{"compound": "MoReS₄", "system": "2D sheet, εxx = +1%, other strain components zero, x ∥ shortest lattice vector", "method": "PBEsol", "remark": "without LO-TO splitting", "highest-frequency Γ mode without LO–TO splitting [cm-1]": 412}
{"compound": "monoclinic AlFeO₆Sc₂", "space_group": "C2/m, No. 12", "method": "MACE-MPA-0 (machine-learned potential)", "lowest Γ-point phonon frequency excluding acoustic modes (imaginary reported as negative) [cm-1]": -259.9}
{"compound": "HfPt2S6", "space_group": "C2/m", "method": "HSE06@PBE", "computed VBM–CBM gap [eV]": 1.50}
{"compound": "rhombohedral GaLuO₃", "space_group": "R32, No. 155", "method": "PBE", "hole effective mass (harmonic mean over directions) [m_0]": 2.020}
{"compound": "rhombohedral CuK₅Sb₂", "space_group": "R-3m, No. 166", "system": "(0001) biaxial strain, ε = -1.2%", "method": "PBEsol", "remark": "doubtful", "static relative permittivity": 14.1}
{"compound": "hexagonal GeTa", "space_group": "P6₃/mmc, No. 194", "method": "PBEsol", "cell volume per atom [Å³/atom]": 21.6}
{"compound": "monoclinic BaF₆Si", "space_group": "P2/m, No. 10", "method": "PET-MAD-S 1.6 (machine-learned potential)", "lowest Γ-point phonon frequency excluding acoustic modes (imaginary reported as negative) [cm-1]": -507.8}
{"compound": "monoclinic GeHf₂Si₄Ti", "space_group": "Pm, No. 6", "system": "+2.4% uniaxial strain parallel to [010]", "method": "PBE", "density of states within about 0.2 eV of the Fermi energy [states/eV per atom]": 0.472, "total energy per atom referenced to zero strain [meV atom⁻¹]": 4.305, "stress along the uniaxial loading direction (positive for tension) [GPa]": 3.286}
{"compound": "Pb3BrI5", "space_group": "P3m1", "method": "LDA", "lowest Γ-point phonon frequency excluding acoustic modes (imaginary reported as negative) [cm-1]": 14.20}
{"compound": "trigonal Mg₈S₇Se", "space_group": "P3m1, No. 156", "system": "-0.5% uniaxial strain parallel to [0001]", "method": "PBEsol", "cell volume per atom [Å³/atom]": 22.9}
{"compound": "SnAl2HfO6", "space_group": "P4/mmm", "system": "at 4 GPa", "method": "PET-OMAD-S (machine-learned potential)", "cell volume per atom [Å³/atom]": 9.8}
{"compound": "tetragonal InLiO", "space_group": "P4/mmm, No. 123", "system": "(110) biaxial strain, ε = +4.5%", "method": "rSCAN", "cell volume per atom [Å³/atom]": 13.8}
{"compound": "In2AlP3", "space_group": "P3m1", "method": "MACE-MPA-0 (machine-learned potential)", "bulk elastic modulus [GPa]": 77}
{"compound": "monoclinic AsB₂Ga₂Sb₃", "space_group": "Pm, No. 6", "method": "MACE-MPA-0 (machine-learned potential)", "G_VRH [GPa]": 33.41, "Hill-averaged Young's modulus [GPa]": 86.41, "νH": 0.293, "calculated Vickers hardness (empirical relation) [GPa]": 5.045, "aggregate compressional wave velocity VP [km s⁻¹]": 4.523, "transverse wave speed cT in a polycrystalline solid [km s⁻¹]": 2.446}
{"compound": "tetragonal Co₄Mn₅Pd", "space_group": "P4/m, No. 83", "method": "PBEsol", "formation energy per atom [eV per atom]": 0.04}
{"compound": "trigonal Hf₂O₉Sr₃Ta", "space_group": "P-3m1, No. 164", "method": "PBE", "remark": "doubtful: it includes the strain energy of another functional's geometry", "formation energy per atom [eV per atom]": -3.25}
{"compound": "rhombohedral MgPbSe₂", "space_group": "R3m, No. 160", "method": "MACE-MPA-0 (machine-learned potential)", "remark": "without LO-TO splitting", "highest-frequency Γ mode without LO–TO splitting [cm-1]": 245}
{"compound": "FeCoPt", "space_group": "P3m1", "method": "PBE", "net spin moment [Bohr magnetons per atom]": 1.54}
{"compound": "rhombohedral CoLuMnO₄", "space_group": "R3m, No. 160", "method": "PBE", "remark": "doubtful", "density of states within about 0.2 eV of the Fermi energy [states/eV per atom]": 0.143, "degree of spin polarisation around EF [%]": -46.49}
{"compound": "orthorhombic NbPSe₄", "space_group": "Cmmm, No. 65", "method": "PBE", "electronic DOS g(EF) [states/eV per atom]": 0.378}
{"compound": "cubic Cu₂Ni", "space_group": "Fm-3m, No. 225", "method": "r2SCAN", "cell volume per atom [Å³/atom]": 13.2}
{"compound": "orthorhombic AsBInSb", "space_group": "Pmm2, No. 25", "system": "at a pressure of 4.5 GPa", "method": "r2SCAN", "density of states within about 0.2 eV of the Fermi energy [states/eV per atom]": 0.306, "average band velocity magnitude at EF [10⁵ m/s]": 7.922}
{"compound": "WC-type NNb", "method": "PBEsol", "cell volume per atom [Å³/atom]": 10.6, "measured": "volume = 10.44 Å³/atom (diffraction)"}
{"compound": "Ga5InAs6", "space_group": "P3m1", "method": "PET-OMat-S (machine-learned potential)", "G_VRH [GPa]": 34.00, "Hill-averaged Young's modulus [GPa]": 84.88, "C11 [GPa]": 105.6, "C12 [GPa]": 33.32, "C13 [GPa]": 27.51, "C33 [GPa]": 117.8}
{"compound": "wurtzite AlAs", "space_group": "P63mc", "system": "on the lattice of GaAs", "method": "PBEsol", "remark": "without LO-TO splitting", "highest-frequency Γ mode without LO–TO splitting [cm-1]": 361, "measured": "unstrained AlAs (zinc blende, F-43m): highest zone-centre phonon = 363 cm⁻¹ (Raman)"}
{"compound": "KBr", "space_group": "Pm-3m", "method": "PBEsol", "relative permittivity εr (electronic contribution, averaged over directions)": 2.977, "zero-frequency electronic refractive index (directional average)": 1.726, "birefringence Δn (ne − no)": 0.000, "measured": "KBr (Fm-3m): refractive index = 1.559 (powder, at 589 nm, grain immersion); KBr (phase not stated): electronic permittivity = 2.34 (4 K)"}
{"compound": "rhombohedral Co₂Cu₂Ni", "space_group": "R3m, No. 160", "system": "(0001) biaxial strain, ε = -1.5%", "method": "LAK", "net spin moment [Bohr magnetons per atom]": 0.85}
{"compound": "tetragonal O₅Sn₂Sr₂Te", "space_group": "I422, No. 97", "system": "at a pressure of 2 GPa", "method": "r²SCANh", "remark": "doubtful: the k-points may have missed a band edge, or a crossing of bands", "computed minimum vertical band gap [eV]": 0.233}
{"compound": "orthorhombic CsLiO", "space_group": "Cmcm, No. 63", "method": "PBEsol", "formation energy per atom [eV per atom]": -1.37}
{"compound": "tetragonal BrCs₂I", "space_group": "P4/mmm, No. 123", "method": "PET-MAD-S 1.6 (machine-learned potential)", "formation energy per atom [eV per atom]": -2.02}
{"compound": "Ga2PSb", "space_group": "P-4m2", "system": "+1.5% biaxial strain in the (001) plane", "method": "LDA", "total energy per atom referenced to zero strain [meV atom⁻¹]": 3.593, "mean in-plane stress σ∥ (positive = tensile) [GPa]": 1.612}
{"compound": "hcp Tc", "method": "PBEsol", "cell volume per atom [Å³/atom]": 14.0, "measured": "volume = 14.30 Å³/atom (diffraction)"}